Computed values

We ran rev-vdW-DF2 on FeAs [I41md] and found that its net magnetic moment is 0.67 μB/atom.
We ran DFT-r2SCAN on Co5 Ir1 [P4/mmm] (biaxial ε_∥ = -0.5%, (001) plane) and found that its density of states within about 0.2 eV of the Fermi level is 0.842 states/eV per atom, its spin polarisation near the Fermi level is -59.42 % and its largest spin moment on one atom is 2.006 μB.
We ran HSE12 on cubic perovskite KNbO3 and found that its computed smallest direct gap is 3.952 eV.
When Cs1 In1 Se3 [Cc] is calculated with PET-OMAD-S (machine-learned potential), the volume is 34.7 Å³/atom.
When Mo5 Nb1 Ti2 [P42/mmc] is calculated with DFT-r2SCAN, the volume is 15.9 Å³/atom.
When As1 Cd1 Cs2 K2 P1 [R-3m] (ordering with R-3m symmetry, 0% of pairs unlike) is calculated with PET-OMAD-S (machine-learned potential), the volume is 40.5 Å³/atom.
In the lab, Al2 Cu1 (I4/mcm) shows a volume of 14.96 Å³/atom (diffraction). We ran DFT-PBEsol on Al2 Cu1 [I4/mmm] and found that its volume is 14.3 Å³/atom.
We ran DFT-HSE06 on Sb1 Ti3 [Cmcm] and found that its formation energy is -0.40 eV/atom.
When NbCr5 [Cmmm] is calculated with DFT-PBEsol, the density is 7.978 g/cm³, the mean distance to the nearest neighbour is 2.433 Å, the lattice constant a is 4.123 Å, the lattice constant b is 12.27 Å, the lattice constant c is 2.904 Å and the mean distance from the Nb site to its 8 nearest neighbours is 2.555 Å.
When Cl3 H4 N1 Sn1 [R3] is calculated with DFT-r2SCAN, the formation energy is -0.81 eV/atom.
We ran DFT-PBEsol on Ti4CoNi3 [Cm] (Cm order with 50% unlike pairs) and found that its density of states within about 0.4 eV of the Fermi level is 0.846 states/eV per atom.
We ran DFT-PBEsol on C1 P1 Ta3 [Cmcm] (at the lattice parameters of V3CP) and found that its density of states within about 0.2 eV of the Fermi level is 0.388 states/eV per atom.